* In₅Se [Cm, #8]: r²SCAN DOS within ~0.2 eV of E_F 0.364 states/eV per atom
* MgLaZnIn2 [I-4m2]: HISS DOS within ~0.2 eV of E_F 0.223 states/eV per atom
* Co₂NiPd₆ [Fmmm, #69]: GGA-PBEsol net magnetic moment μ 0.76 μB per atom
* GeScZn₂ [P4/mmm, #123]: r2SCAN+SOC DOS within ~0.4 eV of E_F 0.282 states/eV per atom
* NbCo2Te3 [P21/m], sheet, 2 layers: r2SCAN+rVV10 (remark: doubtful: differences from other cells or methods may come from unequal k-meshes, smearings or other settings) near-E_F spin polarization -39.55 %
* Fe₃Ga₂Ge₄ [Cmcm, #63]: HSE (remark: doubtful: it includes the strain energy of another functional's geometry) formation enthalpy 0.18 eV/atom
* Al₂Ga₃InN₆ [P31m, #157]: PET-MAD-S 1.6 (machine-learned potential) C44 93.05 GPa, Poisson's ratio ν_H in the Hill approximation 0.260, calculated Vickers hardness (empirical relation) 16.06 GPa, polycrystalline longitudinal sound velocity 7.724 km s⁻¹, transverse acoustic velocity v_T in polycrystalline form 4.399 km s⁻¹, Θ_D (elastic) 642.4 K
* Ag₂Hg₂Pd₃ [C2/c, #15]: PET-MAD-S 1.6 (machine-learned potential) atomic volume 17.1 Å³ per atom
* lithium metatitanate (Li₂TiO₃) [C2/c, #15], (010) face, 12.8 Å film: r²SCAN ionization potential 6.61 eV
* Cs₃KRb₂S₆ [Imm2, #44]: HSE (remark: doubtful: it includes the strain energy of another functional's geometry) ΔE_mix vs. Imm2 CsRbS₂ and Imm2 CsKS₂ -0.027 meV/atom
* BaCu₂O₃ [Cmmm, #65], neutral native Cu interstitial (Cuᵢ), 36-atom cell, from the pure elements: LDA (remark: doubtful: it includes the strain energy of another functional's geometry) defect formation energy 0.39 eV
* FeGeNi₆ [P4/mmm, #123], neutral Ge monovacancy (V(Ge)), 32-atom cell, from the pure elements: MACE-MPA-0 (machine-learned potential) defect formation energy 2.52 eV
* AgAs₂Sc (100) surface [P4/nmm, #129], 9.6 Å film: LDA DOS within ~0.2 eV of E_F 0.342 states/eV per atom
* CsS₂Yb [R3̄m, #166]: HSE lattice constant a 4.012 Å, c 24.02 Å [observed: a = 4.022, c = 23.914 Å]
* Pt5Ag [Cmmm]: r²SCAN lattice constant a 3.976 Å, lattice constant b 11.97 Å, c 3.914 Å, calculated density 19.32 g/cm3, average distance from each atom to its closest neighbor 2.775 Å, closest atom–atom distance 2.764 Å
* Rb2InBiI6 [R3]: AM05 average electron effective mass 0.21 m₀
* N₇NaP₄ [C2/c, #15], substitutional Sb on the P site (Sb(P)) (site 1 of 2), 1 in 16: SG4 (remark: doubtful: the cell isn't fully relaxed) theoretical widest DOS gap near the Fermi level E_F 2.778 eV, theoretical ε(lowest unoccupied) − ε(highest occupied) 2.778 eV
* Al₄As₈Ga₃In [Cm, #8]: r²SCAN lattice constant a 7.011 Å, lattice constant b 12.14 Å, c 26.58 Å
* Rb2TiF5 [Immm], (010) surface, 9.5 Å film: LDA DOS within ~0.2 eV of E_F 0.522 states/eV per atom, near-E_F spin polarization 91.85 %, largest local magnetic moment (spin contribution) 1.092 μ_B
* C₅Ta₂Ti₃ [Immm, #71]: PET-OMat-S (machine-learned potential) bulk modulus 273 GPa
* Cd₂MgSe₃ [C2/m, #12], substitutional Tl on the Cd site (Tl(Cd)) (site 1 of 3), 1 in 12: r²SCAN lattice constant a 13.22 Å, lattice constant b 3.985 Å, c 11.30 Å, average of the 6 shortest interatomic distances from the doping site 2.912 Å, change in average atomic volume 1.044 %
* CaHgO₂ (112̄0) surface [P6₃/mmc, #194], 3.6 Å film: GGA-PBEsol CBM depth below vacuum 2.67 eV
* Rh₅TiZn₂ (100) surface [I4/mmm, #139], 3.9 Å film: r²SCAN average distance from each atom to its closest neighbor 2.495 Å, vertical distance between the film's topmost and bottommost nuclei 2.376 Å, closest atom–atom distance 2.453 Å
* Co₄Ni₄TiZn₄Zr₃ [I4̄2m, #121]: SevenNet-0 (machine-learned potential) (remark: doubtful: it relaxed to a cell whose proportions differ from the given one's by over 8%) atomic volume 13.7 Å³ per atom
* LaBiO2Te [I4mm], (100) surface, 8.1 Å film: WC (remark: doubtful: it includes the strain energy of another functional's geometry) surface energy per unit area 0.78 J/m²
* Ag₃Al₆Ga₂ [R3̄m, #166]: GGA-PBEsol (remark: doubtful) DOS within ~0.4 eV of E_F 0.332 states/eV per atom
* 1T-niobium diselenide, substitutional Sc on the Nb site (Sc(Nb)), 25% Sc: MS2 DOS within ~0.4 eV of E_F 0.421 states/eV per atom
* KMnTe2 [I-4m2], (100) surface, 6.4 Å film: HSE (remark: doubtful: it includes the strain energy of another functional's geometry) surface energy per unit area 0.40 J/m²
* Ta2HfVC3 [P1]: SevenNet-l3i5 (machine-learned potential) atomic volume 12.4 Å³ per atom
* Fe8Ir [I4/mmm]: N12 net magnetic moment μ 2.25 μB per atom
* Al₄MgPd₃Y₂ [P4̄m2, #115]: HSE DOS within ~0.4 eV of E_F 0.490 states/eV per atom
* Ca₂Hf₃O₈ (100) surface [C2/m, #12], 5.2 Å film: GGA-PBEsol (remark: doubtful: two programs disagree under PBEsol) CBM depth below vacuum 1.09 eV